Q: What does r²SCAN give for an ultrathin sheet of monoclinic Mo<sub>2</sub>Te<sub>3</sub>S (No. 8) (layer number N = 1) (remark: doubtful)?
A: The ionization potential is 4.85 eV.

Q: What does GGA-PBE give for the (110) surface of InN (F-43m) (5.3 Å film)?
A: The ionization potential is 5.14 eV.

Q: What does GGA-PBE give for the (010) surface of orthorhombic hafnium silicate (No. 65) (t<sub>film</sub> = 9.8 Å)?
A: The ionization potential is 6.80 eV.

Q: What does PBE+D3(BJ) give for an ultrathin sheet of rhombohedral BiSbI<sub>6</sub> (No. 146) (2-layer)?
A: The ionization potential is 6.13 eV.

Task: estimate the HSE06+D3(BJ) result for an ultrathin sheet of monoclinic Bi<sub>3</sub>SbTe<sub>6</sub> (No. 8) (layer number N = 1).
Answer: ionization potential 5.58 eV

Q: What does MS2 give for the (110) surface of aluminum arsenide (t<sub>film</sub> = 6.0 Å)?
A: The ionization potential is 5.58 eV.
When AlAs (F-43m) is measured, the ionisation energy is 6 eV.

Q: What does GGA-PBE give for an ultrathin sheet of MnBi<sub>2</sub>Te<sub>4</sub>?
A: The ionization potential is 4.75 eV.

Task: estimate the GGA-PBEsol result for the (11-20) surface of trigonal HgZnS<sub>2</sub> (No. 156) (t<sub>film</sub> = 5.9 Å).
Answer: ionization potential 6.00 eV

Q: What does HSE06@PBE give for an ultrathin sheet of orthorhombic MgSn<sub>3</sub>O<sub>4</sub> (No. 25) (2-layer) (remark: doubtful)?
A: The ionization potential is 5.24 eV.

Q: What does LDA give for an ultrathin sheet of SnGeBi<sub>4</sub>Se<sub>4</sub>Te<sub>4</sub> (remark: doubtful)?
A: The ionization potential is 5.12 eV.

Q: What does HSE06@PBE give for the (10-10) surface of wurtzite cadmium sulfide (No. 186) (t<sub>film</sub> = 7.3 Å)?
A: The ionization potential is 6.63 eV.
In the lab, CdS (P63mc) shows an ionisation energy of 7.26 eV (photoemission).

Task: estimate the optB88-vdW result for the (10-10) surface of VGaC2 (No. 186) (14.3-Å-thick slab).
Answer: ionization potential 4.09 eV

Q: What does GGA-PBEsol give for the (110) surface of orthorhombic BPC<sub>2</sub> (No. 17) (t<sub>film</sub> = 14.3 Å)?
A: The ionization potential is 5.08 eV.

Q: What does LDA give for a sheet of CdCl2 (P-4m2) (5 layers)?
A: The ionization potential is 7.55 eV.

Q: What does r²SCAN give for the (11-20) surface of KCaCO3F (P-6m2) (7.7 Å film)?
A: The ionization potential is 6.01 eV.

Q: What does HSE give for a (11-20)-oriented film of CaMg<sub>2</sub>Bi<sub>2</sub> (thickness of about 10 Å, with substitution of the outermost Bi by As)?
A: The ionization potential is 4.16 eV.